At the AM05 level, rutile F2Mn (remark: not the ground state) shows a largest on-site spin moment of 4.666 Bohr magnetons. In experiments on it, the ordered moment is 5 μB (rutile, for Mn).

According to r2SCAN, N2TiZr [R-3m] has a N(E) within ~0.2 eV of E_F of 0.379 states/eV per atom and a mean magnitude of the group velocity on the Fermi surface of 7.087 10⁵ m/s.

According to LDA, Ge9SiSn2 [Cm] (+0.75% uniaxial strain parallel to [001]) has a calculated bandgap of 0.0 eV.

At the rev-vdW-DF2 level, MoReSe3Te [P3m1] (under an applied pressure of 3 GPa) shows a volume of 20 Å^3/atom.

At the PBEsol level, BaClSbSr [P4/mmm] (remark: without LO-TO splitting) shows a highest phonon wavenumber at q = 0 (without LO–TO splitting) of 133 cm-1.

According to HSE06@PBE, Ge3Si3N8 [C2] (+2.4% biaxial strain in the (010) plane, other dimensions held) has a calculated smallest valence-to-conduction band gap at the same k-point of 3.766 eV.

At the PET-OMat-S (machine-learned potential) level, MoSi2Ti [R-3m] shows a volume of 16 Å^3/atom.

At the LDA level, Al6CuPt2 [P-3m1] (under an applied pressure of 4 GPa) shows a calculated bandgap of 0.0 eV.

According to PBEsol, InGa4YN6 [P3m1] has a D_calc of 6.012 g/cc, a mean nearest-neighbour distance of 1.982 Å, a lattice parameter along the a axis of 3.325 Å, a lattice parameter c of 16.34 Å and an average Y-site bond length (4 nearest neighbors) of 2.173 Å.

According to PBE, willemite-II Si3N4 [I-43d] (+2% biaxial strain in the (001) plane) has a lowest optical phonon frequency at Γ (imaginary shown as negative) of 270.5 cm-1 and a relative permittivity ε_r (electronic contribution, averaged over directions) of 4.751. Experimentally, unstrained Si3N4 (phase not stated) has an electronic permittivity of 4.

At the SevenNet-l3i5 (machine-learned potential) level, Na2NbO6Ta [P4/m] shows a lowest optical phonon frequency at Γ (imaginary shown as negative) of -124.0 cm-1.

At the LDA level, ZrNi4Zn [F-43m] shows a volume of 12 Å^3/atom.

According to r2SCAN+rVV10, MAX-phase AlCHf2 (remark: doubtful: it includes the strain energy of another functional's geometry) has an E_f of -0.8 eV per atom.

At the PBE level, InPd3 [Pm-3m] (remark: doubtful: it includes the strain energy of another functional's geometry) shows an E_f of -0.4 eV per atom. In the lab, InPd3 (I4/mmm) shows a formation enthalpy of -212.6 kJ/mol, or -0.5509 eV/atom (powder, 320 K, liquid-tin solution calorimetry).

According to WC, AsGa5P4 [Cm] has a hole eff. mass (directional harmonic avg.) of 0.208 m_0.

According to PBE+U, Cd3MnO4 [P4/mmm] has a N(E) within ~0.4 eV of E_F of 0.033 states/eV per atom and a largest on-site spin moment of 4.548 Bohr magnetons.

At the SCAN level, BiLi6N [P-6m2] (remark: doubtful: it includes the strain energy of another functional's geometry) shows an E_f of -0.3 eV per atom.

According to PBE+D3(BJ), CuAlCl4 [Cmmm] has a calculated smallest valence-to-conduction band gap at the same k-point of 1.263 eV. Experiment gives CuAlCl4 (P-42c) an optical gap of 4.39 eV (powder, diffuse reflectance).

According to r2SCAN, cuprite (Cu2O) has a VRH shear modulus G of 8.66 GPa, an E_VRH of 25.40 GPa, an elastic stiffness constant C11 of 145.7 GPa, an elastic stiffness constant C12 of 121.8 GPa and an elastic stiffness constant C44 of 6.97 GPa. Measurements on it find a shear modulus of 10.3 GPa (single crystal, ultrasonic), a Young's modulus of 30.12 GPa, a C11 of 116.5 GPa (pulse-echo), a C12 of 108.6 GPa (cuprite, 293 K) and a C44 of 12.1 GPa (pulse-echo).

At the PBEsol level, AgCuIn2Se4 [Aem2] shows an E_f of -0.3 eV per atom.

At the GLLB-SC level, MgO2Zn [Cm] (+2% (010) biaxial strain) shows a calculated bandgap of 3.8 eV. Measurements on Mg0.5Zn0.5O (alloy) find a band gap of 4.5 eV (film).

At the PET-OMat-S (machine-learned potential) level, Au2CdGePt2 [P-6m2] (under an applied pressure of 1.5 GPa) shows a volume of 17 Å^3/atom.

At the PBE level, Ag2Ta2P3Cl3 [Amm2] shows an E_f of -0.3 eV per atom.

At the PBE+D3(BJ) level, S3SeV2 [P3m1] shows a D_calc of 4.536 g/cc, a mean nearest-neighbour distance of 2.355 Å, a lattice parameter along the a axis of 3.170 Å, a lattice parameter c of 23.31 Å and an average V-site bond length (6 nearest neighbors) of 2.367 Å.

According to PBEsol, GaIn2P2Sb [P3m1] ([0001]–[11-20] shear strain: +4.5%) has a mean nearest-neighbour distance of 2.495 Å, a d_min(P–first shell) of 2.356 Å and a distance from phosphorus to the furthest atom in its first coordination sphere of 2.577 Å.

According to PBEsol, GeO4Si [C2] (+1.5% uniaxial strain parallel to [001]) has a calculated smallest valence-to-conduction band gap at the same k-point of 4.399 eV.

At the PET-MAD-S 1.6+D3(BJ) (machine-learned potential) level, trigonal Te [P3_121] (-1.5% (10-10) biaxial strain) shows a volume of 35 Å^3/atom. As measured, unstrained Te (P3221) has a volume of 33.77 Å³/atom (diffraction).

According to PBE, CoGe2Ni3Si2 [Pm] (-2.25% (001) biaxial strain) has a volume of 13 Å^3/atom.

According to PBEsol+SOC, GeSi3 [R-3m] has a N(E) within ~0.2 eV of E_F of 0.451 states/eV per atom and a mean magnitude of the group velocity on the Fermi surface of 8.315 10⁵ m/s.

According to PBE+D3(BJ), demicheleite-(Cl) (BiSCl) [Pnma] (+0.5% biaxial strain in the (001) plane) has a calculated bandgap of 1.8 eV. Experiment gives unstrained BiSCl (Pnma) a band gap of 1.9 eV (powder).

According to PBE, C4Ti3V3 [P3m1] has a magnetic moment per atom of 0.2 μB per atom.

According to revTPSS, CMnOSi [Cm] (+1.5% biaxial (001) strain at constant perpendicular cell length) has a magnetic moment per atom of 0.0 μB per atom.